Calculated properties

formula, symmetry, case, lab value, theory, remark, result
Er-Zr-Co compound ErZrCo2, "Fm-3m, No. 225", -, -, GGA-PBEsol, -, largest local magnetic moment (spin contribution) 2.604 Bohr magnetons
Co-Ni-Li compound CoNi12Li3, "P4/mmm, No. 123", -, -, PET-OMat-S (machine-learned potential), -, bulk elastic modulus 148 GPa
Sr2GeO4, "Fddd, No. 70", -, -, HSE06, -, theoretical smallest valence-to-conduction band gap at the same k-point 5.322 eV
barium strontium aluminum oxide Ba2SrAlO, "P4/mmm, No. 123", -, -, MACE-MPA-0 (machine-learned potential), without LO-TO splitting, highest phonon wavenumber at q = 0 (without LO–TO splitting) 205 1/cm
FeRh2Zn, P4/mmm, -, -, SCAN+rVV10, -, density of electronic states g(E) within roughly 0.2 eV on either side of the Fermi level 0.272 states/eV per atom; ⟨vF⟩ 6.073 10⁵ m/s; degree of spin polarisation around EF 31.48 %; largest local magnetic moment (spin contribution) 3.371 Bohr magnetons
SrP6, Fddd, at 1 GPa, -, GGA-PBEsol, -, lattice parameter along the a axis 5.136 Å; b 10.79 Å; lattice parameter c 19.49 Å; mass density 3.361 g/cm3; nearest-neighbor distance averaged over all atoms 2.366 Å; shortest Sr nearest-neighbour distance 2.994 Å
ordered Ba0.5Sr0.5Ni3, "R-3m, No. 166", external pressure of 4 GPa, -, GGA-PBEsol, -, density of electronic states g(E) within roughly 0.2 eV on either side of the Fermi level 0.876 states/eV per atom
beryllium iron germanide Be4FeGe, "F-43m, No. 216", -, -, BEEF-vdW, -, atomic volume 9.0 Å^3/atom
cesium scandium manganese bromide CsScMnBr6, "P312, No. 149", -, -, HSE06, -, largest local magnetic moment (spin contribution) 4.572 Bohr magnetons
Sc2Ge2S7, C2/m, -, -, r²SCAN, -, atomic volume 23.3 Å^3/atom
In3Al2PSb4, C2, +3% biaxial strain in the (001) plane, -, HSE06, -, average electron effective mass 0.06 m_0
VFe4AlSi2, R3m, R3m order with 25% unlike pairs, -, r²SCAN, -, density of electronic states g(E) within roughly 0.4 eV on either side of the Fermi level 0.390 states/eV per atom; relative energy taking the R-3m atomic ordering with 100% unlike-species pairs as zero 100.7 meV atom⁻¹
In3S, Imm2, -, -, HSEsol, doubtful: it relaxed to a cell whose proportions differ from the given one's by over 8%, density of electronic states g(E) within roughly 0.2 eV on either side of the Fermi level 0.231 states/eV per atom; ⟨vF⟩ 8.278 10⁵ m/s
InSbSe2Te, "P3m1, No. 156", -, -, rev-vdW-DF2, -, density of electronic states g(E) within roughly 0.2 eV on either side of the Fermi level 0.047 states/eV per atom; isotropic shear modulus μ (Hill approximation) 15.47 GPa; E_VRH 40.22 GPa; elastic stiffness c11 71.61 GPa; elastic stiffness c12 26.94 GPa; elastic stiffness c13 17.93 GPa
ordered Ta0.5Nb0.5N, "P-3m1, No. 164", -, -, r²SCAN, -, lattice parameter along the a axis 2.920 Å; lattice parameter c 5.868 Å; mass density 11.57 g/cm3; nearest-neighbor distance averaged over all atoms 2.224 Å; shortest Nb nearest-neighbour distance 2.256 Å; longest Nb–X distance (X = first-shell neighbor) 2.256 Å
ordered Sc0.5Al0.5N, "C2/m, No. 12", -, -, GGA-PBEsol, -, theoretical Eg 0.66 eV
aluminum zirconium titanium oxide Al4ZrTi2O12, "R-3, No. 148", -, -, LAK, -, average electron effective mass 2.86 m_0
Ta-Co-Ni-Ti compound TaCoNiTi, "F-43m, No. 216", -, -, MS2, -, magnetic moment per atom 0.86 μB per atom
Hf-Zr-Ag compound HfZr2Ag, "P4/mmm, No. 123", "biaxial ε∥ = +1%, (110) plane", -, AM05, -, density of electronic states g(E) within roughly 0.2 eV on either side of the Fermi level 0.840 states/eV per atom; ⟨vF⟩ 2.695 10⁵ m/s
iron cobalt palladium nitride FeCo2PdN, "P4/mmm, No. 123", -, -, PET-OMat-S (machine-learned potential), -, bulk elastic modulus 198 GPa
sodium zinc antimonide NaZnSb, "P4/nmm, No. 129", -, volume 24.61 Å³/atom (diffraction), r²SCAN, -, atomic volume 24.2 Å^3/atom
Mg4Ta2Pd3Ir3, P4/mmm, -, -, PET-OMat-S (machine-learned potential), -, min. optical phonon freq. at Γ (imag. as negative) 74.74 1/cm
PbGe2Cl6, "C2/m, No. 12", -, -, LMBJ, -, average electron effective mass 0.68 m_0
Sb4N6O, "Pnnm, No. 58", -, -, GGA-PBEsol, -, formation energy per atom 0.66 eV per atom
indium vanadium oxide InVO4, "I41/a, No. 88", +1.5% shear deformation between [100] and [001], -, r²SCAN, -, average electron effective mass 1.15 m_0
Sr3AsClBr2, P4/mmm, +1% biaxial strain in the (001) plane, -, HSE06, -, strain perpendicular to the (001) plane -0.250 %
GeClF3, "Cmc21, No. 36", external pressure of 3 GPa, -, rVV10, -, atomic volume 15.6 Å^3/atom
Ir-Fe-Cu compound Ir3Fe3Cu2, "Cmmm, No. 65", -, -, HSE06, -, density of electronic states g(E) within roughly 0.2 eV on either side of the Fermi level 0.353 states/eV per atom; degree of spin polarisation around EF -24.45 %; largest local magnetic moment (spin contribution) 3.561 Bohr magnetons
lanthanum nickel boride LaNi12B6, "R-3m, No. 166", -, -, r²SCAN, without LO-TO splitting, highest phonon wavenumber at q = 0 (without LO–TO splitting) 621 1/cm
B7As3Sb4, "R3, No. 146", "biaxial ε∥ = -1.2%, (0001) plane", -, mTASK, -, harmonic average of the effective mass of holes over crystal directions 0.189 m_0
C3H6N8, "P-1, No. 2", external pressure of 2 GPa, -, rVV10, doubtful, average electron effective mass 4.19 m_0
strontium cobalt niobium oxide Sr2CoNbO6, "Fm-3m, No. 225", -, -, PET-MAD-S 1.6 (machine-learned potential), without LO-TO splitting, highest phonon wavenumber at q = 0 (without LO–TO splitting) 824 1/cm